Computed values

Th6O6Te5Cl2 in No. 107 by r2SCAN+rVV10 → average volume per atom 21.8 Å³/atom
RbTlBr3 in No. 2 by r2SCAN+rVV10 → average volume per atom 32.8 Å³/atom
BaMnRuAs2 in P4/nmm by r2SCAN → average volume per atom 22.4 Å³/atom
Pb2ZnTeO6 in No. 148 by r2SCANh → average volume per atom 12.8 Å³/atom
Mn4FeRu in No. 65 by r2SCAN → average volume per atom 13.4 Å³/atom
LiMnF4 in No. 1 by r2SCAN+U → average volume per atom 19.0 Å³/atom
KSnAs in No. 186 by r2SCAN → average volume per atom 31.6 Å³/atom; vs measured: volume 31.13 Å³/atom (diffraction)
Sr2LaNbO6 in No. 146 by r2SCANh → average volume per atom 15.4 Å³/atom
K2PtBi in No. 38 by r2SCAN → average volume per atom 33.1 Å³/atom
elpasolite Rb2KScF6 in No. 225 by r2SCAN → average volume per atom 18.4 Å³/atom; vs measured: volume 18.34 Å³/atom (300 K, diffraction)
Ba2CuIrO6 in No. 87 by r2SCAN → average volume per atom 13.3 Å³/atom
MgHf2Rh5B2 in No. 127 by PBE → average volume per atom 13.8 Å³/atom
Gd(NH2)3 in P6322 by r2SCAN+rVV10 → average volume per atom 9.3 Å³/atom
Li2CoCrO4 in No. 166 by r2SCAN+U → average volume per atom 8.4 Å³/atom
Y2Mo3Si4 in No. 14 by PBE → average volume per atom 16.9 Å³/atom
Rb5(AsO4)(ClO4)2 in No. 160 by r2SCAN+rVV10 → average volume per atom 18.3 Å³/atom
Li5Cr2O7 in C2/c by r2SCAN+U+rVV10 → average volume per atom 8.2 Å³/atom
monoclinic Cu2SiS3 by r2SCAN+rVV10 → average volume per atom 17.2 Å³/atom
LiMn2O4 in No. 31 by r2SCAN+U → average volume per atom 9.8 Å³/atom; vs measured: LiMn2O4 (Fd-3m): volume 10.01 Å³/atom (diffraction)
Hg2WO4 in P2/c by r2SCAN+rVV10 → average volume per atom 18.7 Å³/atom
KAgBr4 in P21/c by r2SCAN+rVV10 → average volume per atom 30.7 Å³/atom
LaScBr3Cl3 in R3 by PBE → average volume per atom 38.6 Å³/atom
MgZnFe4O8 in No. 160 by r2SCAN → average volume per atom 10.5 Å³/atom
Na7NbSiSe8 in No. 1 by r2SCAN → average volume per atom 26.8 Å³/atom